First-principles data

1. HgAs2 (P-3m1): PBEsol bulk modulus 41 GPa
2. Ti2Pt2Se7Te (Pm): r2SCAN+rVV10 lattice constant a 6.378 Å, lattice constant b 3.685 Å, lattice constant c 11.53 Å
3. (110)-oriented Al1 Mn1 Ni1 Rh1 surface (F-43m, cubic), 4.1 Å thick: PBEsol mean distance to the nearest neighbour 2.474 Å, distance between the film's outermost nuclei 2.275 Å, shortest distance between two atoms 2.464 Å
4. Lu1 Pt2 Si2 (P4/nmm, tetragonal), Hf atom occupying a Lu lattice site, 1 of 8 replaced: r2SCAN+SOC density of states within about 0.4 eV of the Fermi level 0.419 states/eV per atom
5. (010)-oriented Al1 Ga1 N4 Sc2 surface (C2/m, monoclinic), 7.7 Å thick: HISS ionization potential 4.71 eV
6. Au1 Ba2 In1 O4 (P4/mmm, tetragonal): HSE03 computed widest gap near the Fermi level 2.570 eV, computed gap between filled and empty levels 2.570 eV
7. (10-10)-oriented Al1 As6 In5 surface (P31m, trigonal), 19.1 Å thick: mTASK ionization potential 5.07 eV
8. Al4 Ga1 In2 P7 (Imm2, orthorhombic), neutral Al-on-In antisite defect, 28 atoms per supercell, pure elements as reference: rSCAN (remark: doubtful: it includes the strain energy of another functional's geometry) formation energy -0.81 eV
9. (11-20)-oriented Bi1 Lu1 O2 surface (R-3m, rhombohedral), 3.4 Å thick: HSEsol (remark: doubtful: this k-mesh is coarse for a metal) electron affinity 3.63 eV
10. Ag4 Cu3 (I4mm, tetragonal): r2SCAN lattice constant a 2.852 Å, lattice constant c 25.47 Å, density 9.975 g/cm³, mean distance to the nearest neighbour 2.647 Å, shortest distance between two atoms 2.464 Å
11. Ag1 Cu3 (P4/mmm, tetragonal), neutral Cu vacancy (next to 12 Cu), 32-atom host supercell, Cu-rich regime: PBEsol formation energy 1.18 eV
12. Mn2 Si1 Ta1 (Fm-3m, cubic), neutral Ta vacancy, 32 atoms per supercell, pure elements as reference: SOGGA (remark: doubtful: it includes the strain energy of another functional's geometry) formation energy 2.98 eV
13. C6 Ti3 V2 Zr1 (C2/m, monoclinic): r2SCAN volume 10.2 Å³ per atom
14. Co1 Hf1 Ni4 (F-43m, cubic), Cu atom occupying a Ni lattice site, 1 of 16 replaced: PBEsol substitution energy 0.28 eV
15. (10-10)-oriented F6 Tl2 Zr1 surface (P-3m1, trigonal), 5.3 Å thick: r2SCAN ionization potential 7.61 eV
16. As1 Fe1 O4 (Pmn2₁, orthorhombic): PBEsol (remark: not the ground state) largest spin moment on one atom 3.965 μB [observed: As1 Fe1 O4 (P21/c): ordered moment 4.01 μB (for Fe, 4.2 K, time-of-flight neutron powder diffraction)]
17. (100)-oriented Pt8 Ti1 surface (I4/mmm, tetragonal), 4.1 Å thick: r2SCAN mean distance to the nearest neighbour 2.649 Å, distance between the film's outermost nuclei 2.677 Å, shortest distance between two atoms 2.552 Å
18. (110)-oriented Al1 Cu1 Ni1 surface (I4mm, tetragonal), 6.2 Å thick: LDA work function 4.90 eV
19. TaAuAl (P4/nmm): PET-OMat-S (machine-learned potential) bulk modulus 138 GPa
20. Zr3In (P63/mmc), neutral Zr-on-In antisite (site 1 of 2), 32-atom cell: r2SCAN mean outward shift of the defect site's first shell of neighbours 0.000 Å, largest shift of a host atom 0.011 Å
21. Al3 Mo1 Sc4 (I4/mmm, tetragonal), Ti atom occupying a Sc lattice site, 25% Ti doping: PBEsol density of states within about 0.4 eV of the Fermi level 0.504 states/eV per atom
22. (001)-oriented Mo2 Nb2 Zr1 surface (Cmcm, orthorhombic), 4.7 Å thick: HSE03 computed band gap 0.00 eV
23. beta-cristobalite SiO₂ (I-42d, tetragonal), Zn atom occupying a Si lattice site, 1 of 8 replaced: r2SCAN net spin moment of the cell 2 μB, largest spin moment on one atom 0.347 μB
24. Al1 Ge4 La2 Zn3 (P-4m2, tetragonal): HISS (remark: doubtful) density of states within about 0.4 eV of the Fermi level 0.275 states/eV per atom